DFT results

When BaZn2P2 (I4/mmm) is measured, the volume is 21.37 Å³/atom (diffraction). We ran r2SCAN meta-GGA on BaZn2P2 (space group P-3m1) and found that its mean atomic volume is 22.1 Å³ per atom.